First-principles data

When Co3O4 (Fd-3m) is measured, the ordered moment is 3.25 μB (for Co, 4.2 K, Co2+ site). r²SCAN gives Co3O4 (Fd-3m) a maximum atomic magnetic moment μ_max of 2.34 μB, a net magnetization of 0.00 T and an energy advantage of parallel spin alignment over the best alternative arrangement of -22 meV per magnetic atom.
r²SCAN+rVV10 gives K₂TiAt₂I₄ (P4/mnc, tetragonal) a heat of formation of -1.14 eV/atom.
Experiment gives CrCl3 (rhombohedral low-temperature phase, R-3) a saturation moment per atom of 0.75 μB (in a saturating field, 2 K, magnetization). r²SCAN+U predicts that monoclinic CrCl₃ (remark: the magnetic order is undecided) has a magnetization M of 0.75 μ_B/atom.
Experiment gives TbAl2 (C15, Fd-3m) a saturation moment per atom of 2.7 μB. r²SCAN gives TbAl₂ (P6/mmm, hexagonal) (remark: 4f moments left out) a magnetization M of 0.00 μ_B/atom.
PET-OMAD gives BaZr(BO₃)₂ (R3̄, rhombohedral) a thermal pressure coefficient at 300 K from a machine-learning potential of 2.25 MPa/K.
HSE06 predicts that K3AgI4 (P-421c) has a calculated minimum direct band gap of 4.18 eV.
Measurements on Sr2CaWO6 (P21/c) find a volume of 13.84 Å³/atom (293 K, diffraction). r²SCAN gives Sr₂CaWO₆ (Fm3̄m, cubic) a mean atomic volume of 14.1 Å³ per atom.
In the lab, Li2ZnGe (low-temperature β, Li2ZnSi type, P-3m1) shows a density of 3.77 g/cm³ (X-ray density, X-ray diffraction). r²SCAN gives Li2ZnGe (F-43m) a ρ_calc of 4.45 g cm⁻³, a signed distance to the hull of all other phases (positive above) of 25 meV per atom and an energy of cohesion of 2.49 eV/atom.
r²SCAN+U predicts that Ra3Sr2Fe3O12 (R3) has a mean atomic volume of 14.6 Å³ per atom.
r²SCAN gives LiCuGe (P4/nmm, tetragonal) a mean atomic volume of 15.7 Å³ per atom.
r²SCAN gives CoO₂ (I4/m, tetragonal) (spin polarisation off) a ρ_calc of 4.85 g cm⁻³, an energy of cohesion of 4.50 eV/atom and a DOS at the Fermi level of 1.328 per eV per atom.
In experiments on Ag2ZnSnS4 (I-4), the density is 4.822 g/cm³ (pirquitasite, X-ray density, natural mineral). r²SCAN predicts that Ag2ZnSnS4 (I-4) has a ρ_calc of 4.77 g cm⁻³, a signed distance to the hull of all other phases (positive above) of -12 meV per atom and an energy of cohesion of 3.28 eV/atom.